{"compound": "BaSrZr2O6", "space_group": "Pmm2", "method": "HSE06@PBE", "calculated minimum direct band gap [eV]": 5.484}
{"compound": "GaAlAsSb", "space_group": "R3m", "system": "+6.75% shear strain between [0001] and [1-100]", "method": "PET-OMat-S+D3(BJ) (machine-learned potential)", "lowest q = 0 optical phonon frequency ν_opt (minus sign if imaginary) [1/cm]": 45.82}
{"compound": "HfCl4", "space_group": "P2/c", "method": "HSE06@PBE", "calculated band-gap energy [eV]": 5.37}
{"compound": "SrBiS2F", "system": "2D sheet", "method": "LAK", "calculated band-gap energy [eV]": 1.40}
{"compound": "Na2ReMoO6", "space_group": "R-3", "method": "PBE+U", "density of electronic states g(E) within roughly 0.2 eV on either side of the Fermi level [states/eV per atom]": 0.275}
{"compound": "GaAlN2", "space_group": "P3m1", "system": "-1.2% biaxial strain in the (0001) plane", "method": "PET-OMat-S (machine-learned potential)", "volume [Å3/atom]": 11.0}
{"compound": "ZnGeN2", "space_group": "Ima2", "method": "DFT-LDA", "remark": "doubtful: it includes the strain energy of another functional's geometry", "formation energy from the elements [eV/atom]": 0.02}
{"compound": "Li2MgMn3O8", "space_group": "R-3m", "method": "HSE", "maximum local spin moment [Bohr magnetons]": 2.691, "measured": "Li2MgMn3O8 (cation-ordered cubic spinel, P4332): ordered moment 3 μB (powder, for Mn, 1.8 K, SQUID magnetisation isotherm up to 7 T)"}